GGA-PBEsol predicts that NbVO4 (#119) (under biaxial strain of -0.5% in the (100) plane) has a net magnetic moment of 0.31 μB per atom. As measured, Fe0.5Pd0.5 (alloy, Fm-3m) at ambient pressure has a saturation moment per atom of 1.586 μB. r²SCAN predicts that L10 FePd (P4/mmm) (at 10 GPa) has a net magnetic moment of 1.73 μB per atom. LDA gives MnO (P42/mmc) (remark: not the ground state) a net magnetic moment of 1.43 μB per atom. LDA gives siderite (FeCO3) (#167) (under biaxial strain of +0.8% in the (0001) plane) a net magnetic moment of 0.80 μB per atom. Experiment gives FeCo2Ge (Fm-3m) a saturation moment per atom of 1.427 μB (polycrystal, 1.8 K, VSM). GGA-PBE gives Heusler FeCo2Ge (Fm-3m) a net magnetic moment of 1.37 μB per atom. GGA-PBEsol gives V2Nb3N5 (#139) ((001)-plane biaxial strain: -1.5%, cell clamped out of plane) a net magnetic moment of 0.14 μB per atom. LDA gives TiPbCSn (P3m1) (at 2 GPa) a net magnetic moment of 0.08 μB per atom. GGA-PBEsol gives cubic VSrO3 (#221) (under biaxial strain of +0.5% in the (111) plane) a net magnetic moment of 0.00 μB per atom. r²SCAN gives TaCr3TlO9 (#188) a net magnetic moment of 0.43 μB per atom. LDA predicts that Pt6CoMn (#123) (strained +6.75% in shear between [001] and [100]) has a net magnetic moment of 0.85 μB per atom. GGA-PBEsol predicts that Ni3Co3FeMn (#99) (ε_[110] = +1%, uniaxial) has a net magnetic moment of 1.35 μB per atom. GGA-PBEsol predicts that alpha-MnS (#225) (remark: not the ground state) has a net magnetic moment of 2.09 μB per atom. GGA-PBEsol predicts that MnInO3 (#194) ((0001)-plane biaxial strain: -2.4%, cell clamped out of plane) (remark: not the ground state) has a net magnetic moment of 0.72 μB per atom. WC gives FeRuIn2O6 (#146) a net magnetic moment of 0.36 μB per atom. PBE+D3(BJ) predicts that VSnSe4 (P2/m) has a net magnetic moment of 0.00 μB per atom. GGA-PBE gives SrFe2Ge2 (Pmmn) a net magnetic moment of 0.00 μB per atom. RPBE gives MoCrC2 (#166) a net magnetic moment of 0.40 μB per atom. GGA-PBE gives HfVN2 (P4/mmm) (spins ferromagnetic) a net magnetic moment of 0.30 μB per atom. HSE gives matlockite-type SmOCl (under biaxial strain of -0.8% in the (110) plane) a net magnetic moment of 1.67 μB per atom. r²SCAN gives SnVS3Se (#156) (strained +1.2% in shear between [11-20] and [1-100]) a net magnetic moment of 0.17 μB per atom. GGA-PBEsol gives Mn2PdPtNi4 (Pmm2) a net magnetic moment of 1.14 μB per atom. GGA-PBEsol predicts that Fe4TaSc (#186) has a net magnetic moment of 0.97 μB per atom. GGA-PBEsol predicts that CoPt5Si2Ge (#6) has a net magnetic moment of 0.06 μB per atom. HSE03 predicts that Ti2NiCoO6 (#146) (ε_[0001] = +3.6%, uniaxial) (remark: not the ground state) has a net magnetic moment of 0.50 μB per atom. GGA-PBE gives Pt2Mn5Re (#123) (under biaxial strain of +1.5% in the (001) plane) a net magnetic moment of 0.49 μB per atom. revTPSS gives Cu3Co2 (#166) a net magnetic moment of 0.65 μB per atom. r²SCAN predicts that HfZrV2O8 (Pm) has a net magnetic moment of 0.17 μB per atom. PBE+U gives Zn3Cu2Eu (#62) a net magnetic moment of 1.22 μB per atom. r2SCAN+rVV10 gives CrZrHfN3 (#156) (lattice fixed to that of HfZrTiN3) a net magnetic moment of 0.40 μB per atom. PBE+U predicts that MnLi6Cl8 (#225) has a net magnetic moment of 0.33 μB per atom. GGA-PBE gives CuMnAs (Pmm2) a net magnetic moment of 0.94 μB per atom. In the lab, unstrained CrTe (P63/mmc) shows a saturation moment per atom of 1.2 μB (extrapolated to 0 K). r²SCAN gives NiAs-type CrTe (#194) (ε_[11-20] = +1%, uniaxial) a net magnetic moment of 2.00 μB per atom.